Simulation summary

Experimentally, undoped SrO (NaCl type, Fm-3m) has a band gap of 6.0 eV (approximate). With DFT-LDA, we obtain for Pb substituting for Sr in rock-salt SrO (Fm-3m) (1 in 16) a calculated widest gap in the density of states around E_F of 2.494 eV and a calculated E_gap (HOMO-LUMO) of 2.494 eV. Experimentally, GaP (F-43m) has a band gap of 2.24 eV (sphalerite, 298 K). Calculations on zinc blende gallium phosphide with DFT-LDA yield a calculated widest gap in the density of states around E_F of 1.464 eV and a calculated E_gap (HOMO-LUMO) of 1.464 eV. In experiments on Bi1.5In0.5Se3 (alloy, R-3m), the band gap is 0.6 eV (film, optical). Calculations on Cd(In) in Bi3InSe6 (Cmc2_1) (1 of 4 replaced) with HSE06 hybrid DFT yield a calculated widest gap in the density of states around E_F of 1.219 eV and a calculated E_gap (HOMO-LUMO) of 0.000 eV. With r²SCANh, we obtain for Tl5HgNb2S8 (I-4m2) (distant dopant pair) a calculated widest gap in the density of states around E_F of 1.562 eV and a calculated E_gap (HOMO-LUMO) of 1.562 eV.